B2 YCd (Pm-3m): calculated and measured properties

### Volume
| source | value | notes |
|---|---|---|
| lab | 25.72 Å³/atom | diffraction |
| HSE06 hybrid DFT | 26.37 Å³/atom | calculated |
| PET-MAD-S 1.6 (machine-learned potential) | 26.11 Å³/atom | calculated |
| SevenNet-l3i5 (machine-learned potential) | 26.55 Å³/atom | calculated |
| DFT (PBEsol) | 25.09 Å³/atom | calculated |
| rSCAN | 26.04 Å³/atom | calculated |
| optB88-vdW | 26.3 Å³/atom | calculated |
| BLYP | 27.49 Å³/atom | calculated |
| vdW-DF2 | 27.49 Å³/atom | calculated |
| DFT (PBE) | 26.41 Å³/atom | calculated |
| r2SCAN+D3(BJ) | 25.6 Å³/atom | calculated |
| r2SCAN meta-GGA | 26.1 Å³/atom | calculated |

### Lattice constant a
| source | value | notes |
|---|---|---|
| lab | 3.719 Å | diffraction |
| r2SCAN meta-GGA | 3.736 Å | calculated |